Calculated properties

| formula | symmetry | case | theory | remark | result | experimental value |
|---|---|---|---|---|---|---|
| Sn5Ge2Si9 | P1 | neutral Sn vacancy (site 5 of 5), 32-atom cell, from the pure elements | r2SCAN+SOC | doubtful: it includes the strain energy of another functional's geometry | formation energy 1.15 eV | - |
| chalcopyrite silver gallium selenide | - | Ge(Se), 1 in 16 | vdW-DF-cx | - | computed widest gap near the Fermi level 0.314 eV; computed gap between filled and empty levels 0.314 eV | undoped AgGaSe2 (I-42d): band gap = 1.7 eV (optical absorption edge) |
| Ir2MnTe6 | - | (010)-oriented film, about 8 Å thick (on the ordered crystal's own axes) | DFT (PBEsol) | - | net magnetic moment 0.27 μB per atom | - |
| orthorhombic Zr2NiPt | Pmc2_1 | - | r2SCAN meta-GGA | - | volume 18.0 Å³ per atom | - |